First-principles data

r2SCAN0 run on lanthanum germanide (La5Ge3) (#193) finished: formation energy = -0.93 eV/atom
PBE0 run on YVO4 (I41/amd) finished: formation energy = -3.18 eV/atom
vdW-DF-cx run on CoPt3 intermetallic (#221) finished: formation energy = -0.05 eV/atom
DFT (LDA) run on KYbSiS4 (#4) finished: formation energy = -1.32 eV/atom
PBE0 run on willemite (Zn2SiO4) finished: formation energy = -2.19 eV/atom [measured: formation enthalpy -1636.7 kJ/mol (298 K)]
B3LYP run on chalcopyrite CdSiAs2 (#122) finished: formation energy = -0.19 eV/atom [measured: formation enthalpy -74.5 kJ/mol]
HSE06+D3 run on EuMg2Sb2 (P-3m1) finished: formation energy = -0.90 eV/atom
revPBE+D3 run on IrSe2 (Pnma) finished: formation energy = -0.33 eV/atom
vdW-DF3-opt2 run on KOs2O6 (Fd-3m) finished: formation energy = -1.34 eV/atom
HSEsol run on Ba(IO3)2·H2O (C2/c) finished: formation energy = -1.08 eV/atom [measured: formation enthalpy -1337 kJ/mol for Ba(IO3)2(H2O) (monoclinic, 298 K)]
r2SCAN+D3 run on cubic Laves phase GdRh2 finished: formation energy = -0.75 eV/atom [measured: formation enthalpy -196.2 kJ/mol (powder, direct synthesis calorimetry)]
RPBE run on AlB2-type NbB2 (P6/mmm) finished: formation energy = -0.71 eV/atom [measured: formation enthalpy -255.9 kJ/mol, or -0.8841 eV/atom (298 K, fluorine bomb calorimetry)]
SCAN run on niobium nitride (NbN) (#225) finished: formation energy = -1.11 eV/atom [measured: NbN (phase not stated): formation enthalpy -59 kcal/mol (298 K)]
vdW-DF2 run on Ir3Ge7-type Mo3Sb7 finished: formation energy = 0.25 eV/atom
r2SCAN+rVV10, corrected for spin-orbit coupling run on orthorhombic Al2W3O12 finished: formation energy = -2.59 eV/atom
vdW-DF3-opt2 run on hexagonal ZnS finished: formation energy = -0.85 eV/atom [measured: ZnS (phase not stated): formation enthalpy -206 kJ/mol (298 K)]
vdW-DF3-opt2 run on half-Heusler ZrNiSn finished: formation energy = -0.72 eV/atom
vdW-DF2 run on anti-CdI2-type Ta2C finished: formation energy = -0.48 eV/atom [measured: formation enthalpy -51 kcal/mol (298 K)]
SCAN run on lillianite Pb3Bi2S6 finished: formation energy = -0.45 eV/atom
RPBE run on C14 ScFe2 (P63/mmc) finished: formation energy = -0.23 eV/atom
HSEsol run on CsBi3Se5 (Pnma) finished: formation energy = -0.62 eV/atom
DFT-PBE run on iridium arsenide (IrAs3) (#204) finished: formation energy = -0.42 eV/atom
PBE+D3 run on LaAuSb2 (P4/nmm) finished: formation energy = -0.81 eV/atom
r2SCAN-L run on cubic Laves phase CaAl2 finished: formation energy = -0.37 eV/atom [measured: formation enthalpy -100 kJ/mol]
r2SCAN+rVV10 run on Zn2GeO4 (#148) finished: formation energy = -1.77 eV/atom
DFT (LDA) run on NaInSe2 (R-3m) finished: formation energy = -0.81 eV/atom
BEEF-vdW run on Cu2ZnGeSe4 (I-4) finished: formation energy = -0.36 eV/atom
OFR2 run on thallium cadmium tin selenide (Tl2CdSnSe4) (#121) finished: formation energy = -0.50 eV/atom
HSE06+D3 run on molybdenum bromide (MoBr3) (#59) finished: formation energy = -0.72 eV/atom [measured: MoBr3 (phase not stated): formation enthalpy -284 kJ/mol (298 K)]
r2SCAN0 run on LaOBr (#129) finished: formation energy = -3.41 eV/atom
r2SCAN, corrected for spin-orbit coupling run on KIn(TeO3)2 (Pnma) finished: formation energy = -1.48 eV/atom
BLYP run on CuSO4·5H2O (P-1) finished: formation energy = -0.97 eV/atom [measured: formation enthalpy -2279.6 kJ/mol for CuSO4(H2O)5 (chalcanthite, 298.15 K)]